AlB2Sb3 in Cmcm by rev-vdW-DF2 -> V/N 25.0 Å3/atom
Ta<sub>2</sub>MoReS<sub>8</sub> in Cm, No. 8 by r²SCAN+D3(BJ) -> V/N 18.4 Å3/atom
KBiTi<sub>2</sub>O<sub>6</sub> in I-42m, No. 121 by GGA-PBEsol -> V/N 11.7 Å3/atom
fcc Ni by WC -> V/N 10.5 Å3/atom [expt.: volume 10.94 Å³/atom (293 K, diffraction)]
ZrCo<sub>3</sub>Si<sub>4</sub> in Pmm2, No. 25 by GGA-PBE -> V/N 13.0 Å3/atom
ZrSnSe<sub>4</sub> in Cmmm, No. 65, pressure: 1.5 GPa by r²SCAN -> V/N 26.5 Å3/atom
SnSi<sub>2</sub> in I-4m2, No. 119 by PET-MAD-S 1.6 (machine-learned potential) -> V/N 24.7 Å3/atom
L12 Ni<sub>3</sub>Al by GGA-PBEsol -> V/N 10.9 Å3/atom
ordered CdS<sub>0.5</sub>Se<sub>0.5</sub> in P3m1, No. 156, biaxial ε<sub>∥</sub> = +1.6%, (10-10) plane by Stillinger-Weber (force field) -> V/N 26.8 Å3/atom
eta-AuSn<sub>4</sub> in Ccce, No. 68, biaxial ε<sub>∥</sub> = -0.75%, (001) plane by GGA-PBE -> V/N 26.5 Å3/atom [expt.: unstrained AuSn4 (Aea2): volume 24.84 Å³/atom (diffraction)]
ordered Hf<sub>0.25</sub>Ti<sub>0.75</sub>Si in Pm, No. 6, biaxial ε<sub>∥</sub> = +1%, (001) plane by GGA-PBEsol -> V/N 15.3 Å3/atom
In4GaBN6 in Cm by r²SCAN -> V/N 12.7 Å3/atom